HSE run on monoclinic lithium tungstate in #14 finished: formation energy from the elements = -2.27 eV/atom [lab value: Li2WO4 (hexagonal, R-3): formation enthalpy = -1603.7 kJ/mol (298 K)]
r²SCAN run on Eu(NH2)2 in I41/amd finished: ρ = 3.83 g/cm^3, energy relative to the most stable decomposition products = -55 meV per atom, crystal binding energy relative to isolated atoms = 3.63 eV/atom, N(E_F) = 0.27 per eV per atom
GGA-PBE run on Sc2Mg7Ti2Ni3 in P4/mmm finished: ρ = 3.26 g/cm^3, energy relative to the most stable decomposition products = 26 meV per atom, crystal binding energy relative to isolated atoms = 3.29 eV/atom, N(E_F) = 0.80 per eV per atom
HSE run on Li2SrMgP2 in P3m1 finished: theoretical direct gap E_g^dir = 2.58 eV
r2SCAN+D4 run on hexagonal lanthanum hydroxide finished: volume = 10.1 Å³/atom
r²SCAN run on cubic AlIr2Sc in #225 finished: ρ = 12.72 g/cm^3, energy relative to the most stable decomposition products = -10 meV per atom, crystal binding energy relative to isolated atoms = 6.56 eV/atom, N(E_F) = 0.06 per eV per atom
r2SCAN+D3 run on triclinic As2F12N2S3 in #1 finished: formation energy from the elements = -1.60 eV/atom
HSEsol run on tetragonal cesium tetrachloropalladate(II) in #123 finished: theoretical energy gap = 3.45 eV
r²SCAN run on Sr(OH)2 in Pnma finished: high-frequency dielectric constant ε_∞ (r2SCAN) = 2.66
r²SCAN run on KCuFe2O4 in P21 finished: volume = 15.5 Å³/atom
r²SCAN run on tetragonal Fe2Rb2S4Zn in #134 finished: net magnetization = 0.00 μB/atom
r²SCAN run on hexagonal LuSiZn in #187 finished: bulk elastic modulus = 97 GPa
r²SCAN run on cubic SnTi3 in #223 finished: volume = 18.3 Å³/atom
r²SCAN run on orthorhombic Mn3O6Ra in #63 finished: volume = 14.2 Å³/atom
HSEsol run on tetragonal BeCl4Li2 in #121 finished: formation energy from the elements = -1.79 eV/atom [lab value: BeCl4Li2 (phase not stated): formation enthalpy = -1320 kJ/mol (298 K)]
r2SCAN+rVV10 run on triclinic niobium trisulfide finished: net magnetization = 0.00 μB/atom
r²SCAN run on monoclinic K2NaS3Sb in #9 finished: volume = 28.2 Å³/atom
GGA-PBE run on monoclinic BS2Tl in #9 finished: net magnetization = 0.00 μB/atom
r2SCAN+U run on orthorhombic CoMgMnO4 in #74 finished: formation energy from the elements = -2.05 eV/atom
GGA-PBE run on hexagonal K2O3Se in #173 finished: ρ = 2.85 g/cm^3, energy relative to the most stable decomposition products = 18 meV per atom, crystal binding energy relative to isolated atoms = 3.75 eV/atom [lab value: K2O3Se (phase not stated): density = 2.851 g/cm³]
the Hubbard-I limit (on PBEsol, with multiplets scaled to measurement) run on YbSbO4 in Cmmm finished: f-ion oxidation state (Hubbard-I) = 3, valence-band-to-f charge-transfer energy in the Hubbard-I approximation = 4.2 eV
GGA-PBE run on CaCu5-type LaCo5 in P6/mmm finished: maximum local magnetic moment = 1.56 μ_B, magnetic polarization J = 0.93 T, absolute value of the spin polarization at E_F = 81 %, ferromagnetic stabilization energy relative to the lowest competing magnetic order = 69 meV per magnetic atom [lab value: ordered moment = 1.6 μB (for Co, 293 K, time-of-flight neutron powder diffraction), saturation magnetisation = 0.909 T (CaCu5 type)]
r²SCAN run on Mg2Au4ZnPb in P63/mmc finished: bulk elastic modulus = 86 GPa
r2SCAN+rVV10 run on tetragonal Ra2SrTe6 in #97 finished: ρ = 6.17 g/cm^3, energy relative to the most stable decomposition products = 34 meV per atom, crystal binding energy relative to isolated atoms = 3.60 eV/atom